Computed values

- Co$_6$ZrSiGe$_5$ in P6mm, +1.5% isotropic strain within the (0001) plane: PBEsol strain energy E$_s$ 6.102 meV/atom, half-trace of the in-plane stress tensor (compression negative) 5.161 GPa
- W$_2$Mo$_2$SSe$_7$ in Pm: r²SCAN+rVV10 m$_h$* (harmonic average over directions) 0.861 m_0
- 4H-ZnS, +1% isotropic strain within the (0001) plane: PBE computed minimum direct energy gap 2.141 eV [expt.: unstrained ZnS (4H, P63mc): band gap 3.85 eV]
- Nb$_2$O$_5$ in Cmmm, uniaxially strained by +1.2% along [100]: PBE V/N 14.1 A^3/atom [expt.: unstrained Nb2O5 (C2/c): volume 11.91 Å³/atom (diffraction)]
- AgCuAl$_2$ in P-3m1: PBEsol V/N 16.6 A^3/atom
- V$_2$HfSi in Fm-3m, uniaxially strained by +2% along [001]: LDA (remark: doubtful) density of states within about 0.2 eV of the Fermi energy 0.978 states/eV per atom, mean carrier speed at the Fermi energy 1.853 10⁵ m/s
- Hf$_2$ZrTiO$_8$ in P-4m2: PBEsol V/N 10.6 A^3/atom
- CdPbSSe in Pmm2: PET-MAD-S 1.6 (machine-learned potential) wavenumber of the lowest-lying optical phonon at the Brillouin zone centre (negative if imaginary) 27.54 cm^-1
- MgCdSe$_2$ in I-42d: HSE06 computed energy band gap 2.59 eV
- Au3In2Sn in C2/m: PBE density of states within about 0.2 eV of the Fermi energy 0.409 states/eV per atom
- trigonal Se in P3221: r²SCAN+rVV10 shear modulus (VRH average) 11.24 GPa, modulus of elasticity (Hill average) 28.59 GPa, C11 22.78 GPa, C12 8.46 GPa, C13 21.51 GPa [expt.: shear modulus 6.46 GPa (gray), Young's modulus 24 GPa, C11 18.6 GPa (trigonal, single crystal, 298 K), C12 7.1 GPa (hexagonal, single crystal, 300 K), C13 20.2 GPa (at room temperature, on a single crystal)]
- SnSiO$_4$ in P2, uniaxially strained by +2% along [010]: HSE06@PBE computed energy band gap 4.08 eV
- Pb$_2$P$_2$S$_7$ in C2, uniaxially strained by +1% along [001]: PBE (remark: doubtful: it relaxed to a cell whose proportions differ from the given one's by over 8%) m$_h$* (harmonic average over directions) 1.045 m_0, strain energy E$_s$ 0.250 meV/atom, axial stress under uniaxial loading (tensile positive) 0.269 GPa
- CoVO$_4$ in Cmmm: SevenNet-0 (machine-learned potential) wavenumber of the lowest-lying optical phonon at the Brillouin zone centre (negative if imaginary) -248.1 cm^-1
- BaCa$_2$Ti$_3$O$_9$ in Cmmm, +1.5% isotropic strain within the (100) plane: rigid-ion Morse (force field) V/N 12.1 A^3/atom
- SnGeSi$_4$N$_8$ in Pm: PET-OMat-S (machine-learned potential) θ$_D$ from elastic constants 633.8 K
- IrO$_2$ in P4$_2$/mnm: PBEsol V/N 10.5 A^3/atom [expt.: volume 10.68 Å³/atom (diffraction)]
- 2H-CuInO$_2$ in P6$_3$/mmc: PBEsol wavenumber of the lowest-lying optical phonon at the Brillouin zone centre (negative if imaginary) 36.90 cm^-1
- SnSSe, nanosheet, lattice parameters set to TiSSe values: HSE06 computed minimum direct energy gap 2.024 eV
- PbAl2TiO6 in I-42m: PBEsol electron effective mass 1.42 m_0
- CuAuSn in I4/mmm: PBE E$_{form}$ -0.10 eV per atom
- YCd$_4$SbO$_4$ in P4/mmm, P = 5 GPa: PBE (remark: without LO-TO splitting) ω$_{max}$(Γ) 457 cm^-1
- Mo$_3$AlC$_2$ MAX phase, +1.2% isotropic strain within the (0001) plane: PET-OMAD-S (machine-learned potential) strain energy E$_s$ 2.907 meV/atom, half-trace of the in-plane stress tensor (compression negative) 3.162 GPa
- Cs$_4$HgCdTe$_2$ in R-3m, +2% isotropic strain within the (0001) plane: PET-OMAD-S (machine-learned potential) strain energy E$_s$ 3.439 meV/atom, half-trace of the in-plane stress tensor (compression negative) 0.658 GPa
- MgZnO$_2$ in P-4m2, +1.5% (001) biaxial strain, out-of-plane dimension fixed: PET-OMat-S (machine-learned potential) strain energy E$_s$ 4.375 meV/atom, half-trace of the in-plane stress tensor (compression negative) 3.683 GPa
- BaCaLuAsO6 in P42/mmc: PBE computed minimum direct energy gap 3.094 eV
- ordered W0.5Mo0.5IrCo2 in Amm2, [001]–[100] shear strain: +2.4%: PBEsol density of states within about 0.2 eV of the Fermi energy 0.793 states/eV per atom, spin polarization around the Fermi energy 7.93 %, maximum site-projected spin moment 0.530 μ_B, strain energy E$_s$ 2.903 meV/atom, shearing stress 3.138 GPa
- Ta$_5$NbC$_6$ in Cmmm: RPBE (remark: doubtful: it includes the strain energy of another functional's geometry) E$_{form}$ -0.65 eV per atom
- WVSe$_4$ in P-6m2, lattice parameters set to WMoSe$_4$ values: PBEsol density of states within about 0.2 eV of the Fermi energy 0.228 states/eV per atom, spin polarization around the Fermi energy -23.93 %, maximum site-projected spin moment 1.109 μ_B
- NiCu$_2$ in I4/mmm: PBE mean carrier speed at the Fermi energy 4.453 10⁵ m/s
- LiBiO$_3$ in R-3c: PBEsol (remark: doubtful) mean electronic dielectric constant ε$_∞$ 6.870
- ScGaAl$_2$N$_4$ in Pm, +5.4% shear, axes [001] and [010]: HSE06 computed minimum direct energy gap 4.445 eV